Ba₄Bi₃ (I4̄3d, No. 220) (-0.75% biaxial strain in the (111) plane) was studied in r2SCAN, where its lattice constant a equals 10.64 Å, its density equals 6.484 g/cm³, its mean distance to the nearest neighbour equals 3.562 Å, its shortest distance from Ba to its first shell of neighbours equals 3.561 Å, its longest distance from Ba to its first shell of neighbours equals 4.081 Å and its strain normal to the (111) plane equals 0.738 %. In experiments on unstrained Ba4Bi3 (I-43d), a = 10.55 Å (single crystal, single-crystal X-ray diffraction).

Within MACE-MPA-0 (machine-learned potential), InNa₇O₄ (Cmmm, No. 65) is found to have a shear modulus (Hill average) of 22.76 GPa, a Young's modulus (Hill average) of 56.92 GPa, a Poisson's ratio (Hill average) of 0.251, a longitudinal speed of sound in a polycrystal of 5.142 km/s, a transverse speed of sound in a polycrystal of 2.967 km/s and an elastic Debye temperature of 373.0 K.

InGaO₂ (P6₃/mmc, No. 194) was studied in r²SCAN+D3(BJ), where its volume equals 13 Å³ per atom.

W4S7Te (Cm) (+1.6% uniaxial strain along [100]) was studied in GFN1-xTB (tight binding), where its hole mass (harmonic mean over directions) equals 0.632 m_e, its energy relative to the unstrained cell equals 2.497 meV/atom and its uniaxial stress, positive in tension equals 2.822 GPa.

Within rVV10, RbKAl₂H₈ (Cmmm, No. 65) is found to have a volume of 12 Å³ per atom.

Within SevenNet-l3i5 (machine-learned potential), δ′-NbN (P63/mmc) (started as P63/mmc) is found to have a volume of 11 Å³ per atom. Experiment gives it a volume of 10.55 Å³/atom (diffraction).

CoFe₂Ni (Pmm2, No. 25) was studied in MACE-MPA-0 (machine-learned potential), where its shear modulus (Hill average) equals 57.34 GPa, its Young's modulus (Hill average) equals 153.9 GPa, its Poisson's ratio (Hill average) equals 0.342, its longitudinal speed of sound in a polycrystal equals 5.379 km/s, its transverse speed of sound in a polycrystal equals 2.637 km/s and its elastic Debye temperature equals 390.1 K.

Within PBEsol, GaAl₂N₃ (Cm, No. 8) (Cm order with 39% unlike pairs) is found to have a volume of 11 Å³ per atom.

Within rigid-ion Morse (force field), cubic BaSnO3 (Pm-3m) (-1.5% uniaxial strain along [001]) is found to have an energy relative to the unstrained cell of 2.234 meV/atom and a uniaxial stress, positive in tension of -3.463 GPa.

Within PBEsol, GaAlSb₂ (R3m, No. 160) is found to have a lattice constant a of 4.344 Å, a lattice constant c of 21.27 Å, a density of 4.876 g/cm³, a mean distance to the nearest neighbour of 2.655 Å, a shortest distance from Al to its first shell of neighbours of 2.662 Å and a longest distance from Al to its first shell of neighbours of 2.672 Å.

InGa₂Sb₃ (Imm2, No. 44) was studied in PBEsol+D3(BJ), where its theoretical band gap equals 0.0 eV.

As2FeGaO6 (R3) was studied in revPBE, where its net magnetic moment equals 0.5 μB per atom.

Within PBEsol, Pb₂HfTiO₆ (Fm3̄m, No. 225) (remark: without LO-TO splitting) is found to have a highest zone-center phonon frequency of 826 cm⁻¹.

Within PBEsol, willemite-II Si₃N₄ (at 15 GPa) is found to have a volume of 9 Å³ per atom. In experiments on Si3N4 (P63/m) at ambient pressure, the volume is 10.39 Å³/atom (200 K, diffraction).

Within PBEsol, Nb₃TiO₈ (P4̄3m, No. 215) is found to have a volume of 10 Å³ per atom.

Hf₂Zr₂S₃Se₅ (P3m1, No. 156) (+2% biaxial strain in the (0001) plane) was studied in PBE+D3(BJ), where its hole mass (harmonic mean over directions) equals 0.270 m_e, its energy relative to the unstrained cell equals 8.036 meV/atom and its mean in-plane stress, positive in tension equals 2.732 GPa.